DFT results

xenon(II) fluoride (I4/mmm)
functional: HSE06+BSE
E_B of the lowest-lying direct exciton: 3.588 eV
E_opt (first bright exciton): 2.715 eV

hafnium monosilicide (P6_3/mmc)
functional: PET-OMAD-S (machine-learned potential)
volume per atom: 23.3 Å3/atom
experiment: HfSi (Pnma): volume = 16.97 Å³/atom (diffraction)

CsOsF6 (R-3m)
functional: HSE12
maximum local spin moment: 1.749 μ_B

InGa2AsP2 (I-4m2)
functional: r2SCAN meta-GGA
average electron effective mass: 0.09 m_0

AlScGe2O7 (C2)
functional: MACE-MPA-0+D3(BJ) (machine-learned potential)
bulk elastic modulus: 155 GPa

CuPbAsO4 (P-1), under biaxial strain of +1.5% in the (001) plane, other dimensions fixed
functional: DD-r2SCANH
theoretical lowest direct band-gap energy E_dir: 4.208 eV

HfNb2Mo (Cmmm)
functional: r2SCAN meta-GGA
mean density of states in a window of roughly ±0.4 eV centred on E_F: 1.112 states/eV per atom

SrAuCuGe2 (I-4m2)
functional: r2SCAN meta-GGA
unit cell dimension a: 4.376 angstrom
c-axis lattice parameter: 10.43 angstrom
mass density: 8.208 g/cc
mean NN distance: 2.710 angstrom

trimagnesium dinitride (R-3c), at 4 GPa
functional: HSE06 hybrid DFT
theoretical lowest direct band-gap energy E_dir: 2.535 eV
experiment: Mg3N2 (Ia-3) at ambient pressure: band gap = 2.8 eV

ordered Ga0.5In0.5AlO3 (P-3m1)
functional: SevenNet-l3i5 (machine-learned potential)
lowest zone-centre optic mode frequency (negative when imaginary): 94.90 cm-1

Y3Ag3ZrTe8 (R-3m)
functional: B1WC
theoretical electronic band gap: 1.12 eV

ordered Ga1.5Al0.5NP (Amm2)
functional: MS1
volume per atom: 15.4 Å3/atom

TiRhAu (C2/c)
functional: HISS
bulk elastic modulus: 207 GPa

GdSnC (P4/nmm), lattice fixed to that of GdSnO
functional: MACE-MPA-0 (machine-learned potential)
remark: without LO-TO splitting
highest Γ-point phonon frequency: 427 cm-1

CsSnP (R3m)
functional: HSE06 hybrid DFT
volume per atom: 33.5 Å3/atom

Hf3TaC (Pm-3m)
functional: HISS
theoretical electronic band gap: 0.00 eV